First-principles data

At the PBE0@PBE level, WMoS2Se2 (space group P3m1) shows a theoretical band gap of 1.82 eV. Measurements on WMoS2Se2 (alloy, P63/mmc) find an optical gap of 1.74 eV (nanostructure, UV-Vis absorbance).

According to PW91, a sheet of InS (+0.5% biaxial strain in its plane) (remark: doubtful) has an electron effective mass m* of 0.44 m₀.

At the MACE-MPA-0+D3(BJ) (machine-learned potential) level, SnZnO<sub>2</sub> (space group No. 156) shows a volume of 14.9 Å^3/atom.

At the DFT (PBE) level, Cu2V4O11 (space group C2/m) shows a mean distance between the copper site and the 5 closest atoms of 2.169 angstrom.

At the DFT (PBE) level, B<sub>4</sub>SbAs<sub>2</sub>P (space group No. 111) shows a m<sub>h</sub>* (harmonic average over directions) of 0.245 m₀, a Hill-averaged shear modulus G<sub>H</sub> of 116.4 GPa, a Young's modulus (Voigt–Reuss–Hill average) of 267.5 GPa, a stiffness matrix element C11 of 252.7 GPa and a stiffness matrix element C12 of 64.05 GPa.

According to Stillinger-Weber (force field), CdS (space group P63mc) (+0.5% biaxial strain in the (10-10) plane) has a ΔE vs. the undeformed cell of 0.508 meV atom⁻¹ and an average in-plane normal stress (+ tensile, − compressive) of 0.654 GPa.

At the AM05 level, B1 zirconium mononitride shows a DOS within ~0.2 eV of E<sub>F</sub> of 0.323 states/eV per atom, a Fermi-surface average of v<sub>F</sub> of 10.44 10⁵ m/s, a Hill-averaged shear modulus G<sub>H</sub> of 157.4 GPa, a Young's modulus (Voigt–Reuss–Hill average) of 395.3 GPa, a stiffness matrix element C11 of 582.9 GPa and a stiffness matrix element C12 of 112.8 GPa. In experiments on it, the shear modulus is 153 GPa (rock salt, average shear modulus), the Young's modulus is 510 GPa (fcc), the C11 is 471 GPa (rock salt) and the C12 is 88 GPa (295 K, neutron scattering).

According to DFT (PBE), LaCrO2S (space group P4/mmm) (remark: not the ground state) has a magnetization M of 0.59 μ_B/atom.

At the HSE06@PBE level, ordered Na<sub>0.5</sub>Li<sub>0.5</sub>Ta<sub>0.5</sub>Nb<sub>0.5</sub>O<sub>3</sub> (space group No. 146) (+3% biaxial strain parallel to (11-20)) shows a theoretical band gap of 4.86 eV.

According to MACE-MPA-0 (machine-learned potential), Nb<sub>4</sub>CN<sub>3</sub> (space group No. 35) has a volume of 11.1 Å^3/atom.

According to DFT-LDA, Cu<sub>6</sub>Al<sub>5</sub> (space group No. 15) (+3% biaxial strain parallel to (001)) has a DOS within ~0.4 eV of E<sub>F</sub> of 0.331 states/eV per atom.

According to DFT (PBE), rock salt zinc telluride (space group No. 225) has a DOS within ~0.2 eV of E<sub>F</sub> of 0.512 states/eV per atom and a Fermi-surface average of v<sub>F</sub> of 6.116 10⁵ m/s.

At the DFT (PBEsol) level, cesium trifluorostannate (space group No. 221) shows a volume of 21.0 Å^3/atom. When CsSnF3 (P21/c) is measured, the volume is 22.72 Å³/atom (296 K, diffraction).

At the DFT (PBE) level, NiIr (space group No. 123) shows a DOS within ~0.4 eV of E<sub>F</sub> of 1.411 states/eV per atom.

According to DFT-LDA, cubic GeTe (space group Fm-3m) has a volume of 25.5 Å^3/atom. In experiments on it, the volume is 27.16 Å³/atom (diffraction).

According to PBE+D3(BJ), Ag<sub>3</sub>AuCu<sub>2</sub>Sn<sub>2</sub> (space group No. 38) (-1.5% biaxial strain parallel to (001)) has a DOS within ~0.2 eV of E<sub>F</sub> of 0.261 states/eV per atom.